First-principles data

Task: estimate the optB88-vdW result for Au2AgIn (I4/mmm).
Answer: calculated band gap 0.0 eV

Task: estimate the HISS+SOC result for Ag3Mg2BiO6 (C2/m) (fixed Na3Mg2BiO6 cell) (remark: doubtful).
Answer: calculated band gap 1.8 eV

Q: What does DFT (PBEsol) give for huanzalaite (magnesium tungstate) (+3.38% [100]/[010] shear strain)?
A: The static permittivity is 14.
Measurements on unstrained MgWO4 (P2/c) find a static permittivity of 18 (298 K, eps22 component, 5-500 kHz).

Task: estimate the HISS result for Ca5NbO6 (C2/m) (remark: doubtful: a missing or small moment may come from starting with too little spin, or none).
Answer: calculated band gap 0.0 eV

Q: What does DFT (PBEsol) give for Mo2NiAl3 (R-3m)?
A: The elastic constant C33 is 421.4 GPa, the elastic constant C44 is 124.3 GPa, the Poisson's ratio (Hill average) is 0.222, the longitudinal speed of sound in a polycrystal is 7.324 km/s, the transverse speed of sound in a polycrystal is 4.377 km/s and the elastic Debye temperature is 604.0 K.

Q: What does WC give for zinc-blende ZnS (F-43m) (+3% uniaxial strain along [110])?
A: The volume is 20 Å³/atom.
In experiments on unstrained ZnS (F-43m), the volume is 19.78 Å³/atom (diffraction).

Task: estimate the DFT (PBEsol) result for cesium hexafluorohafnate (P-3m1) (fixed Fr2HfF6 cell).
Answer: static permittivity 12

Q: What does r2SCAN-L give for ScTaN2O (Ima2)?
A: The mean electron mass is 0.40 m_e.

Q: What does DFT (PBEsol) give for ScZr3N4 (Cmmm)?
A: The elastic Debye temperature is 731.1 K.

Q: What does DFT (PBEsol) give for Cd2AlBiO6 (R3) (remark: without LO-TO splitting)?
A: The top optical phonon is 636 cm-1.

Q: What does hybrid DFT (HSE06) give for Ti4AuCu (P4/mmm) (fixed Ti4NiCu cell)?
A: The density of states within about 0.2 eV of the Fermi level is 0.345 states/eV per atom.

Task: estimate the hybrid DFT (HSE06) result for CsKLi2S2 (P4mm) (fixed CsKLi2Se2 cell).
Answer: calculated smallest direct gap 3.203 eV

Q: What does hybrid DFT (HSE06) give for NbPt3 (Pm-3m) (fixed NbRh3 cell)?
A: The lowest optical phonon at the zone centre (negative if imaginary) is 135.7 cm⁻¹.

Task: estimate the LAK result for VMnIn (I4mm).
Answer: density of states within about 0.2 eV of the Fermi level 0.889 states/eV per atom and mean Fermi velocity 2.671 10⁵ m/s

Task: estimate the MACE-MPA-0+D3(BJ) (machine-learned potential) result for Cu2CdIn2Se5 (Cm).
Answer: lowest optical phonon at the zone centre (negative if imaginary) 32.30 cm⁻¹

Task: estimate the LAK result for SiGe (P-6m2).
Answer: energy of formation 0.1 eV/atom